Calculated properties

[r2SCAN+rVV10] Hf2ZrSeTe5 [P3m1], 6 GPa: density of states N(E) averaged over approximately E_F ± 0.2 eV = 0.245 states/eV per atom
[r2SCAN+D3(BJ)] PdSnS4 [C2/m]: calculated energy gap = 0.68 eV
[r2SCAN] MgScIrGe [F-43m]: formation enthalpy = -0.59 eV atom⁻¹
[r2SCAN] Sr2PtAl [R3m], under uniaxial strain of -2% in the [11-20] direction: mean transverse strain ε_trans = 0.896 %
[revTPSS] HfWGe2Si2 [P4mm], using the NbWGe2Si2 cell parameters: density of states N(E) averaged over approximately E_F ± 0.2 eV = 0.285 states/eV per atom
[AM05] rutile GeO2 [P42/mnm], under uniaxial strain of +1% in the [001] direction: mean atomic volume = 9.4 Å³ per atom; vs experiment: unstrained GeO2 (P42/mnm): volume = 9.21 Å³/atom (diffraction)
[LAK] CsLiCl2 [P4/nmm] (remark: doubtful: it includes the strain energy of another functional's geometry): formation enthalpy = -2.24 eV atom⁻¹
[TM] HfTi2InB [P4/mmm]: density of states N(E) averaged over approximately E_F ± 0.2 eV = 0.645 states/eV per atom